DFT results

CaPbTi2O6 (Amm2), neutral Ti-on-Ca antisite, 40-atom cell
functional: HSE
remark: doubtful: the moment doesn't fit the electron count, so bands are partly filled on this k-mesh
theoretical maximum gap around the Fermi energy: 1.868 eV
theoretical energy gap between occupied and unoccupied states: 0.000 eV
net magnetic moment of the simulation cell (spin only): 1 Bohr magnetons
highest spin moment of any atom: 0.795 Bohr magnetons

monoclinic MnLi2Br5 (No. 8)
functional: HSE
theoretical maximum gap around the Fermi energy: 2.135 eV
theoretical energy gap between occupied and unoccupied states: 1.676 eV
highest spin moment of any atom: 4.014 Bohr magnetons

P4N6O (Pnnm), Se substituting for N (3-fold site), 1 in 24
functional: rev-vdW-DF2
theoretical maximum gap around the Fermi energy: 2.188 eV
theoretical energy gap between occupied and unoccupied states: 0.147 eV

rhombohedral In4ZnCdO8 (No. 160), neutral interstitial H atom (H_{i}), calculated in a cell of 28 atoms
functional: GGA-PBEsol
theoretical maximum gap around the Fermi energy: 0.297 eV
theoretical energy gap between occupied and unoccupied states: 0.000 eV

monoclinic NbTa2SbO10 (No. 8), neutral O self-interstitial (O_{i}), calculated in a cell of 28 atoms
functional: r²SCAN
theoretical maximum gap around the Fermi energy: 2.738 eV
theoretical energy gap between occupied and unoccupied states: 2.738 eV

CaCoF5 (C2/c)
functional: M05-2X
remark: not the ground state
theoretical maximum gap around the Fermi energy: 9.283 eV
theoretical energy gap between occupied and unoccupied states: 9.283 eV
highest spin moment of any atom: 3.484 Bohr magnetons

cubic V2Si2O7 (No. 227), S-for-O substitution (S_{O}) (next to 4 V), on 1 of 28 sublattice sites
functional: r²SCAN
theoretical maximum gap around the Fermi energy: 0.844 eV
theoretical energy gap between occupied and unoccupied states: 0.844 eV

triclinic SnPb7Se8 (No. 2), neutral missing Se atom (VSe) (site 3 of 4), calculated in a cell of 32 atoms
functional: GW (G0W0 from r²SCAN)
theoretical maximum gap around the Fermi energy: 0.281 eV
theoretical energy gap between occupied and unoccupied states: 0.281 eV

tetragonal ordered Sr0.75Ca0.25F2 (No. 139), Na-for-Ca substitution (NaCa), on 1 of 4 sublattice sites
functional: r²SCAN+D4
theoretical maximum gap around the Fermi energy: 7.553 eV
theoretical energy gap between occupied and unoccupied states: 0.000 eV

triclinic SnK2SeTe (No. 2)
functional: DD-PBE0
theoretical maximum gap around the Fermi energy: 1.501 eV
theoretical energy gap between occupied and unoccupied states: 1.501 eV

tetragonal NiRbC2N2Cl (No. 139)
functional: DD-PBE0
theoretical maximum gap around the Fermi energy: 4.184 eV
theoretical energy gap between occupied and unoccupied states: 4.184 eV
highest spin moment of any atom: 1.667 Bohr magnetons

hexagonal WO3 (P6/mmm), Te substituting for W, 1 in 6
functional: HSE
theoretical maximum gap around the Fermi energy: 1.823 eV
theoretical energy gap between occupied and unoccupied states: 1.823 eV
observed: WO3 (hexagonal, P6/mmm): optical gap = 3.17 eV (nanostructure, hydrothermal nanosheet film grown with 20% ethanol, UV-Vis Tauc plot)

trigonal ordered Sc0.25Al0.75N (No. 156), Hg-for-Al substitution (HgAl) (site 4 of 6), on 1 of 18 sublattice sites
functional: HSE12s
theoretical maximum gap around the Fermi energy: 2.486 eV
theoretical energy gap between occupied and unoccupied states: 0.000 eV
net magnetic moment of the simulation cell (spin only): 1 Bohr magnetons
highest spin moment of any atom: 0.229 Bohr magnetons

orthorhombic CdFr2Se2 (No. 72)
functional: r²SCAN50
theoretical maximum gap around the Fermi energy: 4.751 eV
theoretical energy gap between occupied and unoccupied states: 4.751 eV

orthorhombic MnTiO4 (No. 66)
functional: HSE
theoretical maximum gap around the Fermi energy: 3.034 eV
theoretical energy gap between occupied and unoccupied states: 3.034 eV
highest spin moment of any atom: 2.733 Bohr magnetons

Ti4Pt4GeSi3 (I-42m), neutral Pt-on-Ti antisite (site 2 of 2), 24-atom cell
functional: DD-RSH-CAM
theoretical maximum gap around the Fermi energy: 0.545 eV
theoretical energy gap between occupied and unoccupied states: 0.000 eV

monoclinic HgNaCsS2 (No. 12)
functional: vdW-DF3-opt2
theoretical maximum gap around the Fermi energy: 2.258 eV
theoretical energy gap between occupied and unoccupied states: 2.258 eV

stannite HgCu2GeS4
functional: HSE
theoretical maximum gap around the Fermi energy: 1.209 eV
theoretical energy gap between occupied and unoccupied states: 1.209 eV
observed: HgCu2GeS4 (high-temperature orthorhombic, Pmn21): band gap = 1.6 eV

tetragonal MnSr2Ge2O7 (No. 113), N-for-O substitution (NO) (site 2 of 3), on 1 of 28 sublattice sites
functional: PBE0
remark: doubtful: the run may have ended in a false, metastable or unconverged electronic or spin state
theoretical maximum gap around the Fermi energy: 2.336 eV
theoretical energy gap between occupied and unoccupied states: 0.000 eV
observed: undoped MnSr2Ge2O7 (P-421m): band gap = 3.5 eV (powder, diffuse reflectance)

monoclinic ordered In0.625Al0.375P (No. 8)
functional: MS-B86bl
theoretical maximum gap around the Fermi energy: 1.679 eV
theoretical energy gap between occupied and unoccupied states: 1.679 eV

Hg2PCl2 (C2/m), Cu substituting for Hg (next to 1 Cl and 1 P), 1 in 12
functional: r²SCAN+D4
theoretical maximum gap around the Fermi energy: 1.306 eV
theoretical energy gap between occupied and unoccupied states: 0.420 eV

monoclinic Al6InYN8 (No. 6)
functional: r²SCAN
theoretical maximum gap around the Fermi energy: 2.400 eV
theoretical energy gap between occupied and unoccupied states: 2.400 eV

monoclinic Hg6SeTe5 (No. 3)
functional: HLE17
theoretical maximum gap around the Fermi energy: 0.936 eV
theoretical energy gap between occupied and unoccupied states: 0.936 eV

Ba3MnNb2O9 (P-3m1), neutral O vacancy (next to 2 Nb), 30-atom cell
functional: vdW-DF2
remark: doubtful: the moment doesn't fit the electron count, so bands are partly filled on this k-mesh
theoretical maximum gap around the Fermi energy: 0.797 eV
theoretical energy gap between occupied and unoccupied states: 0.000 eV

tetragonal Ta2NiO6 (No. 136)
functional: OFR2
theoretical maximum gap around the Fermi energy: 1.581 eV
theoretical energy gap between occupied and unoccupied states: 1.581 eV

orthorhombic AlFeMgO4 (No. 74)
functional: GW (G0W0 from r²SCAN)
theoretical maximum gap around the Fermi energy: 5.018 eV
theoretical energy gap between occupied and unoccupied states: 5.018 eV

tetragonal Ga2S3 (No. 109)
functional: r²SCAN+D3(BJ)-ATM
theoretical maximum gap around the Fermi energy: 3.147 eV
theoretical energy gap between occupied and unoccupied states: 3.147 eV
observed: Ga2S3 (α): optical gap = 3.42 eV (77 K)

monoclinic BaSbGaS4 (No. 11)
functional: HSE
theoretical maximum gap around the Fermi energy: 2.902 eV
theoretical energy gap between occupied and unoccupied states: 2.902 eV

γ-Y2Si2O7, Ga-for-Si substitution (GaSi), on 1 of 8 sublattice sites
functional: HSE
theoretical maximum gap around the Fermi energy: 4.639 eV
theoretical energy gap between occupied and unoccupied states: 1.889 eV
net magnetic moment of the simulation cell (spin only): 1 Bohr magnetons
highest spin moment of any atom: 0.785 Bohr magnetons

orthorhombic MnFr3O4 (No. 44), Cl-for-O substitution (ClO) (6-fold site), on 1 of 16 sublattice sites
functional: GGA-PBEsol
theoretical maximum gap around the Fermi energy: 1.006 eV
theoretical energy gap between occupied and unoccupied states: 1.006 eV

FrAg2CuSe2 (C2/m), Pb substituting for Ag, 1 in 8
functional: HSE
theoretical maximum gap around the Fermi energy: 0.753 eV
theoretical energy gap between occupied and unoccupied states: 0.709 eV
net magnetic moment of the simulation cell (spin only): 1 Bohr magnetons
highest spin moment of any atom: 0.239 Bohr magnetons

monoclinic V2MgO6 (No. 12), Sc-for-vanadium substitution (Sc_{V}), on 1 of 6 sublattice sites
functional: DD-r²SCANH
remark: doubtful
theoretical maximum gap around the Fermi energy: 3.793 eV